Within r²SCAN+rVV10, Al6Sb4Te3 (Imm2) is found to have a bulk elastic modulus of 43 GPa.

Within DFT (r2SCAN), CsCo2S2 (I4/mmm) is found to have a bulk elastic modulus of 49 GPa.

NiGeO3 (C2/m) was studied in r²SCAN+U, where its bulk elastic modulus equals 153 GPa.

Ga3S4 (P-3m1) was studied in DFT (r2SCAN), where its bulk elastic modulus equals 26 GPa.

Within DFT (r2SCAN), Y2Si7O2 (R-3m) is found to have a bulk elastic modulus of 105 GPa.

Within DFT (PBEsol), Cd4InO5 (I4/m) is found to have a bulk elastic modulus of 135 GPa.

HfSe (P4/nmm) was studied in r²SCAN+D4, where its bulk elastic modulus equals 73 GPa.

Within r²SCAN+rVV10, Mo3Sb5Te2 (I4/mmm) is found to have a bulk elastic modulus of 121 GPa.

NaYMgF6 (P3) was studied in DFT (r2SCAN), where its bulk elastic modulus equals 89 GPa.

Within DFT (PBEsol), Nb2RhC (R-3m) is found to have a bulk elastic modulus of 247 GPa.

Within DFT (r2SCAN), zirconium dodecaboride (ZrB12) (Fm-3m) is found to have a bulk elastic modulus of 239 GPa. Measurements on it find a bulk modulus of 234 GPa (from elastic constants measured at low temperature).

Within DFT (r2SCAN), beryllium iodide (BeI2) (Fdd2) is found to have a bulk elastic modulus of 8 GPa.

Within DFT (r2SCAN), W2Mn (I4/mmm) is found to have a bulk elastic modulus of 203 GPa.

calcium selenite (CaSeO3) (Pnma) was studied in r²SCAN+rVV10, where its bulk elastic modulus equals 72 GPa.

La2YMg2 (I4/mmm) was studied in DFT (r2SCAN), where its bulk elastic modulus equals 33 GPa.

La2NiTe6 (Amm2) was studied in DFT (r2SCAN), where its bulk elastic modulus equals 57 GPa.